Simulation summary

At the r2SCAN meta-GGA level, the Sc-Zn-In compound Sc3ZnIn2 [P4/mmm] shows a calculated VBM–CBM gap of 0.00 eV. According to r2SCAN+D3(BJ), Sr2SnI6 (strontium tin iodide) [C2/m] (+1.5% (001) biaxial strain) has a calculated VBM–CBM gap of 2.59 eV. According to DD-RSH-CAM, FrCsBaSrF6 [F-43m] has a calculated VBM–CBM gap of 11.40 eV. According to HSE12s, WNb [Fd-3m] (on the lattice of TaNb) has a calculated VBM–CBM gap of 0.00 eV. At the DFT (PBEsol) level, ordered HgS0.2Te0.8 [R3m] shows a calculated VBM–CBM gap of 0.00 eV. According to r2SCAN meta-GGA, the Hf-Zr-Ga-Al compound Hf2ZrGa3Al6 [Fmmm] (-0.8% (001) biaxial strain) has a calculated VBM–CBM gap of 0.00 eV. According to DFT (PBEsol), the Ta-In compound TaIn [P213] has a calculated VBM–CBM gap of 0.00 eV. At the vdW-DF-cx level, the Ti-Sn compound Ti3Sn [Pm-3m] (+1% [111] uniaxial strain) shows a calculated VBM–CBM gap of 0.00 eV. At the DFT (PBEsol) level, SiC [C2/m] (remark: doubtful: the gap is so narrow that the bands may be crossed or inverted) shows a calculated VBM–CBM gap of 0.10 eV. In the lab, SiC (6H, P63mc) shows a band gap of 3.0 eV (UV-Vis-NIR transmission). At the r2SCAN+D4 level, Hg7S3SeTe3 [R3m] (in the unit cell of Cd7S3SeTe3) shows a calculated VBM–CBM gap of 0.00 eV. At the r2SCAN meta-GGA level, the W-Ti-Al compound WTi2Al [P42/mmc] shows a calculated VBM–CBM gap of 0.00 eV. At the HSE06 hybrid DFT level, MgSiO3 post-perovskite [Cmcm] (+2.25% shear strain between [010] and [100]) shows a calculated VBM–CBM gap of 7.09 eV. As measured, unstrained MgSiO3 (enstatite, Pbca) has a band gap of 8.8 eV (300 K, normal-incidence specular reflectance). According to HISS, Zr2AgSi (zirconium silver silicide) [P4/mmm] has a calculated VBM–CBM gap of 0.00 eV. According to B3PW91, ScInS2 (scandium indium sulfide) [R3m] has a calculated VBM–CBM gap of 1.04 eV. According to TPSS, the Mn-Pd compound MnPd2 [Immm] (remark: not the ground state) has a calculated VBM–CBM gap of 0.00 eV. At the HSE06 hybrid DFT level, Ca2La2Al3GaSi4 [Cm] shows a calculated VBM–CBM gap of 0.00 eV. According to r2SCAN meta-GGA, MoP (molybdenum phosphide) [P-6m2] (under +3% shear between [0001] and [11-20]) has a calculated VBM–CBM gap of 0.00 eV. Measurements on unstrained MoP (P-6m2) find a band gap of 0 eV (a metal, no gap). At the revTPSS level, LiLaAg2P2 [P-3m1] (remark: doubtful: the gap is so narrow that the bands may be crossed or inverted) shows a calculated VBM–CBM gap of 0.14 eV. According to AM05, the Ca-Au-Ag compound CaAuAg [Imm2] has a calculated VBM–CBM gap of 0.00 eV. According to HSE06 hybrid DFT, NaInS2 [P-3m1] has a calculated VBM–CBM gap of 2.98 eV. Experimentally, NaInS2 (R-3m) has a band gap of 2.3 eV. According to HSE06 hybrid DFT, GaPV2O8 [C2/m] has a calculated VBM–CBM gap of 2.13 eV. According to HSE06 hybrid DFT, ordered Cs0.5Rb1.5Se [P-4m2] has a calculated VBM–CBM gap of 2.56 eV. According to BEEF-vdW, Ca3SiO5 [P-43m] (on the lattice of Ca3GeO5) has a calculated VBM–CBM gap of 3.31 eV. At the r2SCAN+rVV10+SOC level, BeCdSn2As4 (beryllium cadmium tin arsenide) [I-4] shows a calculated VBM–CBM gap of 0.39 eV. At the rSCAN level, GaAlAsSb [Pmm2] (-2.4% (001) biaxial strain) shows a calculated VBM–CBM gap of 0.38 eV. At the HSE06 hybrid DFT level, TaCo3 [Fmmm] shows a calculated VBM–CBM gap of 0.00 eV. At the DD-PBE0 level, ZrGeO4 [Cmmm] (+3% (001) biaxial strain, out-of-plane dimension fixed) shows a calculated VBM–CBM gap of 3.28 eV. According to PBEsol+DMFT, VTaO4 (vanadium tantalum oxide) [F222] (remark: not the ground state) has a calculated VBM–CBM gap of 0.53 eV. At the DD-RSH-CAM level, zincblende MgTe (+2.4% (001) biaxial strain) shows a calculated VBM–CBM gap of 3.43 eV. When unstrained MgTe (zincblende, F-43m) is measured, the band gap is 3.4 eV (direct, low temperature). At the HSE06 hybrid DFT level, AlTaSe4 (aluminum tantalum selenide) [P2/c] shows a calculated VBM–CBM gap of 0.00 eV. According to HSEsol, WOCl4 [I4] (+1% (001) biaxial strain, out-of-plane dimension fixed) has a calculated VBM–CBM gap of 2.86 eV. At the SCAN level, B3N2As [P3m1] shows a calculated VBM–CBM gap of 0.00 eV.